DFT results

the strontium lead titanium oxide SrPbTi2O6 (I4mm, tetragonal) (constrained to the BaSrTi2O6 lattice) was studied in rev-vdW-DF2, where its computed bandgap energy equals 1.98 eV. When Pb0.5Sr0.5TiO3 (alloy) is measured, the optical gap is 3.55 eV (film). Within PBE+D3(BJ), PtVSSe3 (P3m1, trigonal) is found to have a computed bandgap energy of 0.00 eV. Within DFT (LDA), ordered WS1.5Se0.5 (P2_1/m, monoclinic) is found to have a computed bandgap energy of 0.87 eV. InCsClBr (P4mm, tetragonal) was studied in GW (G₀W₀@PBE), where its computed bandgap energy equals 4.11 eV. Within DFT (r2SCAN), SnSiO4 (Pc) (-2% biaxial strain in the (001) plane) is found to have a computed bandgap energy of 3.39 eV. Within hybrid DFT (HSE06), the potassium lanthanum tin oxide KLaSn2O6 (P4/mmm, tetragonal) (+2.4% biaxial strain in (001), no Poisson relaxation) is found to have a computed bandgap energy of 2.54 eV. Al2Ti4CN (P-3m1, trigonal) (under biaxial strain of -0.5% in the (0001) plane) was studied in DFT (PBE), where its computed bandgap energy equals 0.00 eV. Within HSE06@PBE, ordered Al0.5Ga0.5P0.5As0.5 (Pmc2_1, orthorhombic) (at 1 GPa) is found to have a computed bandgap energy of 1.81 eV. Within vdW-DF-C09, the manganese telluride MnTe (P6_3/mmc, hexagonal) (remark: not the ground state) is found to have a computed bandgap energy of 0.00 eV. In the lab, it shows a band gap of 1.3 eV (roughly, an indirect gap, at liquid-helium temperature, on a bulk sample). Within B3LYP+D3(BJ)-ATM, the samarium hafnium oxide Sm2Hf2O7 (Fd-3m, cubic) is found to have a computed bandgap energy of 3.76 eV. LaYO3 (P3m1) (+2.4% biaxial strain in the (0001) plane, other dimensions held) was studied in GW (G₀W₀@PBE), where its computed bandgap energy equals 5.77 eV. Within DFT (PBE), ordered CdS0.5Se0.5 (Cm, monoclinic) (strained +4.5% in shear between [100] and [010]) is found to have a computed bandgap energy of 0.66 eV. Within DFT (PBEsol), Ge3Si3N8 (Pm) (-2.25% uniaxial strain along [010]) is found to have a computed bandgap energy of 3.33 eV. ordered BaZr0.5Ti0.5O3 (P4/mmm, tetragonal) (at 6 GPa) was studied in DFT (r2SCAN), where its computed bandgap energy equals 2.33 eV. In the lab, BaZr0.5Ti0.5O3 (alloy, Pm-3m) at ambient pressure shows a band gap of 3.3 eV (diffuse reflectance). Within hybrid DFT (HSE06), a sheet of Zr3S2Se4 is found to have a computed bandgap energy of 1.34 eV. Within BLYP+D3, the cadmium zinc telluride Cd2ZnTe3 (Cm, monoclinic) (-0.5% strain applied along the [001] axis) is found to have a computed bandgap energy of 0.61 eV. the thallium lead iodide TlPbI3 (Pm-3m, cubic) (at 2 GPa) was studied in DFT (PBE), where its computed bandgap energy equals 1.03 eV. When TlPbI3 (Cmcm) at ambient pressure is measured, the band gap is 2.3 eV (indirect). HfZrGeN (R3m, rhombohedral) (uniaxially strained by +3% along [0001], zero transverse strain) was studied in DFT (PBEsol), where its computed bandgap energy equals 0.00 eV. Within DFT (r2SCAN), ordered K0.5Rb1.5NiO2 (Amm2, orthorhombic) is found to have a computed bandgap energy of 1.82 eV. Pb3Ba3P4S16 (C2/m, monoclinic) was studied in DFT (PBEsol), where its computed bandgap energy equals 1.60 eV. Within HSE06@PBE, CuPt-ordered Ga2PAs (R3m) (+1.5% biaxial strain in the (11-20) plane) is found to have a computed bandgap energy of 1.53 eV. When unstrained Ga2PAs (alloy, F-43m) is measured, the band gap is 2.0 eV (300 K). Within DFT (PBEsol), zinc-blende ZnSe (F-43m, cubic) (under biaxial strain of +1% in the (001) plane) is found to have a computed bandgap energy of 1.15 eV. In experiments on unstrained ZnSe (sphalerite, F-43m), the band gap is 2.58 eV (at Γ). Within DFT (PBE), the tungsten vanadium nitride WVN2 (Imm2, orthorhombic) is found to have a computed bandgap energy of 0.00 eV. Within DFT (LDA), WMo2VS8 (P-6m2) is found to have a computed bandgap energy of 0.00 eV. Within DFT (PBE), ordered Ga0.5Al0.5Sb0.25As0.75 (R3m, rhombohedral) is found to have a computed bandgap energy of 0.00 eV. Within PBE+D3(BJ), SbNbN2Cl2 (R3m, rhombohedral) (strained +2.25% in shear between [1-100] and [0001]) is found to have a computed bandgap energy of 0.00 eV. Within HSE06@PBE, CdGeP2 (I-42d) (on the lattice of ZnGeP2) is found to have a computed bandgap energy of 2.05 eV. In the lab, unstrained CdGeP2 (I-42d) shows a band gap of 1.8 eV (0 K). CuAu-ordered Ga0.5Al0.5N (P-4m2, tetragonal) was studied in DFT (r2SCAN), where its computed bandgap energy equals 3.38 eV. Within PBE0@PBE, ordered Zn0.5Cd0.5SnO3 (Cm, monoclinic) is found to have a computed bandgap energy of 3.26 eV. the calcium magnesium antimonide CaMg2Sb2 (P-3m1, trigonal) was studied in PBE+D3, where its computed bandgap energy equals 0.83 eV. Within HSE06@PBE, high-temperature clinoenstatite (MgSiO3) (C2/c) is found to have a computed bandgap energy of 6.49 eV. In experiments on MgSiO3 (enstatite, Pbca), the band gap is 8.8 eV (300 K, normal-incidence specular reflectance). Within DFT (LDA), an isolated sheet of ZrSeTe (in-plane ε_xx = ε_yy = -2%) is found to have a computed bandgap energy of 0.00 eV.